How well do first-principles methods describe 312 MAX phase Ti3C2Sn?

Lattice constant a. Calculations give 3.116 Å with PBEsol and 3.137 Å with r2SCAN. Measurements give 3.134 Å (polycrystal), 3.14 Å, 3.13 Å (MAX phase) and 3.137 Å (polycrystal, X-ray diffraction).

Lattice constant c. Calculations give 18.52 Å with PBEsol and 18.68 Å with r2SCAN. Measurements give 18.641 Å (polycrystal).

Density. Calculations give 5.97 g/cm³ with r2SCAN, 6.01 g/cm³ with r2SCAN+rVV10 and 6.107 g/cm³ with PBEsol. In the lab it is 5.95 g/cm³ (theoretical density from lattice parameters).

Young's modulus. Calculations give 297 GPa with r2SCAN. In the lab it is 245 GPa (312 MAX phase, 298 K, mean over grain orientations, nanoindentation).